Q: What does MACE-MPA-0 (machine-learned potential) give for MgGeP2 [I-42d] (at 1.5 GPa) (remark: without LO-TO splitting)?
A: The highest optical phonon frequency at Γ is 356 cm⁻¹.

Task: estimate the PBEsol result for Ta4CN [P-3m1].
Answer: heat of formation -0.8 eV per atom

Q: What does MN12-SX give for Pt<sub>5</sub>Al<sub>3</sub> [No. 65]?
A: The calculated energy band gap is 0.0 eV.

Task: estimate the HSE06 result for Fe<sub>2</sub>Co<sub>3</sub>Pd [No. 99] (remark: doubtful: the cell isn't fully relaxed).
Answer: average DOS within approximately ±0.2 eV of the Fermi level 0.326 states/eV per atom, spin polarisation near the Fermi level -27.51 % and maximum local spin moment 3.433 μB

Q: What does r2SCAN-L give for Ta<sub>3</sub>MoSnP<sub>3</sub> [No. 38] (remark: doubtful: it includes the strain energy of another functional's geometry)?
A: The heat of formation is -0.5 eV per atom.

Task: estimate the r2SCAN result for Ca<sub>4</sub>TiSiO<sub>8</sub> [No. 65] (remark: doubtful).
Answer: conduction-band effective mass 1.23 m₀

Q: What does PBEsol+D3(BJ) give for Sb<sub>3</sub>GaS<sub>4</sub>Te<sub>2</sub> [No. 8]?
A: The average DOS within approximately ±0.2 eV of the Fermi level is 0.281 states/eV per atom.

Task: estimate the r2SCAN result for Mg5S3SeTe [Imm2].
Answer: volume per atom 25 Å³ per atom

Task: estimate the revTPSS result for Ta2O5 [Cmmm] (started as P2/m).
Answer: calculated smallest direct gap 2.872 eV
Measurements on Ta2O5 (Amm2) find a band gap of 4.0 eV (powder, diffuse reflectance).

Task: estimate the PBEsol result for La3GeS2 [P-3m1].
Answer: average DOS within approximately ±0.2 eV of the Fermi level 0.525 states/eV per atom, Voigt–Reuss–Hill shear modulus 38.86 GPa, polycrystalline Young's modulus (Hill) 99.09 GPa, elastic tensor component C<sub>11</sub> 125.0 GPa, elastic tensor component C<sub>12</sub> 42.86 GPa and elastic tensor component C<sub>13</sub> 57.34 GPa

Task: estimate the PBEsol+DMFT result for SrRhGe<sub>3</sub> [No. 107].
Answer: largest persistent d-electron local moment in the paramagnet 0.048 μB, maximum instantaneous local moment of a d shell 1.136 μB and quasiparticle mass renormalization 1.027

Q: What does PBEsol give for Mg<sub>2</sub>ZnO<sub>3</sub> [No. 156] (under an applied pressure of 12 GPa)?
A: The volume per atom is 10 Å³ per atom.

Q: What does PBEsol give for Cd<sub>4</sub>ZnSeTe<sub>4</sub> [No. 119] ((001) in-plane biaxial strain of -2.25%, no out-of-plane cell relaxation) (remark: without LO-TO splitting)?
A: The highest optical phonon frequency at Γ is 194 cm⁻¹.

Q: What does PBEsol+SOC give for TaRhNiMn [I-4m2] (remark: not the ground state)?
A: The average DOS within approximately ±0.2 eV of the Fermi level is 0.772 states/eV per atom, the maximum local spin moment is 3.000 μB and the largest orbital moment magnitude on any atom is 0.025 μB.

Task: estimate the LDA result for Cu2SiS3 [Imm2].
Answer: heat of formation -0.6 eV per atom

Q: What does HSE06 give for ScYN2 [Pmmn]?
A: The calculated smallest direct gap is 1.017 eV.

Q: What does r2SCAN give for barium titanate (BaTiO<sub>3</sub>) [No. 20]?
A: The average high-frequency dielectric constant is 5.173 and the orientationally averaged refractive index in the long-wavelength limit is 2.274.
Measurements on BaTiO3 (P4mm) find an electronic permittivity of 5.4. Measurements on BaTiO3 (phase not stated) find a refractive index of 2.4 (single crystal, at 589 nm, described as isotropic).

Q: What does PBEsol give for YRh<sub>2</sub>Ga<sub>3</sub> [No. 191]?
A: The basal-plane resistivity scaling figure of merit (ρ<sub>0λ</sub>) is 17.92 10⁻¹⁶ Ω m², the ν<sub>VRH</sub> is 0.323, the polycrystalline P-wave velocity is 5.087 km s⁻¹, the transverse acoustic velocity v<sub>T</sub> in polycrystalline form is 2.602 km s⁻¹ and the Debye temperature derived from elastic moduli is 340.0 K.

Task: estimate the HISS result for Ag<sub>4</sub>Al<sub>3</sub> [No. 71] (+1% (001) biaxial strain).
Answer: volume per atom 17 Å³ per atom

Task: estimate the HSE06 result for MgHgCd<sub>2</sub>Te<sub>4</sub> [No. 8].
Answer: highest phonon frequency at q = 0 for the cell used in the calculation 249.0 cm⁻¹

Q: What does PBEsol give for CaLa2Li3 [P4/mmm]?
A: The volume per atom is 29 Å³ per atom.

Task: estimate the LDA result for Li2H4O2BrI [Pmm2] (+1% uniaxial strain along [001], other dimensions held).
Answer: strain energy per atom 0.230 meV/atom and uniaxial stress (tension positive) 0.570 GPa

Task: estimate the PBEsol result for FrBe2BO3F2 [R32] (+2% biaxial strain in the (0001) plane).
Answer: lowest zone-center optical phonon frequency (negative if imaginary) 63.43 cm⁻¹, average high-frequency dielectric constant 2.426, orientationally averaged refractive index in the long-wavelength limit 1.558 and n<sub>e</sub> − n<sub>o</sub> -0.067

Task: estimate the HSE06 result for D022 TaPt<sub>3</sub>.
Answer: elastic tensor component C<sub>13</sub> 231.4 GPa, elastic tensor component C<sub>33</sub> 422.1 GPa, elastic tensor component C<sub>44</sub> 156.9 GPa, ν<sub>VRH</sub> 0.313, polycrystalline P-wave velocity 4.733 km s⁻¹ and transverse acoustic velocity v<sub>T</sub> in polycrystalline form 2.470 km s⁻¹